Mn4RuGe (Cmmm)
functional: HSE06
net magnetization: 2.9 μB per atom

U2NiZnSn2 (P-6m2, hexagonal), +1% biaxial strain in the (0001) plane
functional: PBEsol
net magnetization: 0.9 μB per atom

Cd4MnPd5 (P4/mmm, tetragonal)
functional: HSE06
remark: not the ground state
net magnetization: 0.5 μB per atom

K2MnF4 (I4/mmm, tetragonal)
functional: HSE06
net magnetization: 0.7 μB per atom

MnCoFe2 (P4/mmm, tetragonal)
functional: PBEsol
net magnetization: 1.8 μB per atom

Mn5Te4 (I4/m, tetragonal), spins ferromagnetic
functional: r2SCAN
net magnetization: 2.5 μB per atom

MgMnCoPt (P-42m, tetragonal)
functional: HSE12
net magnetization: 1.4 μB per atom

Mn2SnAl (P4/mmm)
functional: LDA
net magnetization: 1.2 μB per atom

L12 Fe3Pt
functional: PBEsol
net magnetization: 2.0 μB per atom
experiment: saturation moment per atom = 2.15 μB

PdCo2Pt5Ni2 (P2/m, monoclinic)
functional: optB86b-vdW
net magnetization: 0.7 μB per atom

Mn2Fe3Co2 (I4mm, tetragonal)
functional: PBEsol
remark: doubtful
net magnetization: 0.7 μB per atom

AuCu3-type UPb3 (Pm-3m)
functional: r2SCAN
remark: not the ground state; doubtful: the cell isn't fully relaxed
net magnetization: 0.7 μB per atom

UAsSb (P4/nmm, tetragonal)
functional: PBEsol+SOC
net magnetization: 0.0 μB per atom

Cs2CrClBr5 (I4mm), spins alternating (101) planes
functional: r2SCAN
net magnetization: 0.0 μB per atom

TiFeO3 (Pm-3m, cubic)
functional: v2-sregTM
remark: doubtful
net magnetization: 0.1 μB per atom

Cr4SnS8 (F-43m), spins up-up-down-down
functional: HSE06
net magnetization: 0.0 μB per atom

ZrFePb2O6 (Fm-3m), on the lattice of TiFePb2O6
functional: PBEsol
net magnetization: 0.2 μB per atom

Pt2CoSi (Fmmm, orthorhombic)
functional: r2SCAN
net magnetization: 0.4 μB per atom

RuTi2O6 (P312, trigonal), +1.5% biaxial strain in the (0001) plane
functional: BLYP
net magnetization: 0.2 μB per atom

HfZrVTe6 (Cm, monoclinic), spins alternating (001) planes
functional: rVV10
net magnetization: 0.0 μB per atom

ScVNO (P4/mmm, tetragonal), on the lattice of LuVNO
functional: TPSS
net magnetization: 0.0 μB per atom

Sr2NiO2Cl2 (I4/mmm, tetragonal), spins ferromagnetic
functional: r2SCAN
net magnetization: 0.2 μB per atom

CrPt4Ni3 (I4/mmm, tetragonal), -2.4% uniaxial strain along [001]
functional: LDA
net magnetization: 0.1 μB per atom

CuFe4AlTe8 (P-42m)
functional: HSE06
remark: not the ground state
net magnetization: 0.9 μB per atom

TaV2MoO6 (R3), +1.6% biaxial strain in the (0001) plane, other dimensions held
functional: LDA
remark: doubtful: the cells may differ in a second way, such as a distortion that only some of them made, so their differences needn't come from the stated change
net magnetization: 0.3 μB per atom

BaFePtP2 (F222, orthorhombic), -4.5% uniaxial strain along [110], other dimensions held
functional: r2SCAN
net magnetization: 0.0 μB per atom

BaNi4InO7 (F-43m, cubic), spins up-up-down-down
functional: AM05
net magnetization: 0.0 μB per atom

YMn2SnSi (I4mm), -1% uniaxial strain along [110]
functional: PBEsol
net magnetization: 0.0 μB per atom

MnFe2Pt9 (P4/mmm, tetragonal)
functional: AM05
remark: not the ground state
net magnetization: 1.1 μB per atom

Ba2RuFeO6 (Fm-3m, cubic)
functional: v2-sregTM
net magnetization: 0.8 μB per atom

Fe4CoGa5 (P4/mmm, tetragonal), -1% biaxial strain in the (001) plane
functional: PBEsol
net magnetization: 0.2 μB per atom

CoPt2Cu2 (P-3m1), -1.2% uniaxial strain along [0001]
functional: OFR2
net magnetization: 0.4 μB per atom